formula; space group; case; measured; functional; remark; result
Mo2CSi; P-6m2, no. 187; -; -; DFT-PBEsol; -; atomic volume 12.3 A^3/atom
rocksalt BaS; -; -; volume = 32.58 Å³/atom (diffraction); DFT-PBEsol; -; atomic volume 31.9 A^3/atom
B1 CsCl; -; -; -; DFT-r2SCAN; doubtful; directionally averaged hole effective mass (harmonic mean) 2.156 m0
NbTiN2; P4/nmm, no. 129; -; -; PET-MAD-S 1.6 (machine-learned potential); -; K0 279 GPa
rocksalt NaF; -; +2% uniaxial strain along [111], other dimensions held; -; PET-OMAD-S+D3(BJ) (machine-learned potential); -; "total energy per atom referenced to zero strain 1.352 meV atom⁻¹; uniaxial stress (tension positive) 1.765 GPa"
NiIr3; P4/mmm; -; -; DFT-PBEsol; -; "elastic tensor component C13 248.5 GPa; elastic tensor component C33 461.4 GPa; elastic tensor component C44 240.2 GPa; direction-averaged Drude plasma frequency 7.538 eV; ab-plane unscreened plasma frequency 7.834 eV; c-axis unscreened plasma energy 6.909 eV"
HfSiC2; P3m1, no. 156; -2.4% uniaxial strain along [1-100]; -; DFT-PBE; -; "directionally averaged hole effective mass (harmonic mean) 0.637 m0; total energy per atom referenced to zero strain 5.179 meV atom⁻¹; uniaxial stress (tension positive) -5.139 GPa"
B2 CuPd; -; -; -; DFT-PBE; -; "elastic tensor component C44 90.68 GPa; direction-averaged Drude plasma frequency 5.665 eV; bulk resistivity × MFP, directional mean 9.695 10⁻¹⁶ Ω m²; Poisson's ratio (Voigt–Reuss–Hill average) 0.366"
YGaN2; P-4m2, no. 115; -; -; WC; -; calculated VBM–CBM gap 0.36 eV
ScAlN2; P-4m2; -; -; DFT-PBEsol; -; "directionally averaged hole effective mass (harmonic mean) 1.863 m0; Hill-averaged shear modulus GH 58.60 GPa; Young's modulus (Voigt–Reuss–Hill average) 157.6 GPa; elastic tensor component C11 296.5 GPa; elastic tensor component C12 64.36 GPa"
NiPtCu2; I4/mmm, no. 139; -; -; DFT-PBE; doubtful; DOS within ~0.2 eV of EF 1.081 states/eV per atom
InGa2AlP4; P-4m2, no. 115; -; -; DFT (LDA); doubtful; conduction-band effective mass 0.33 m0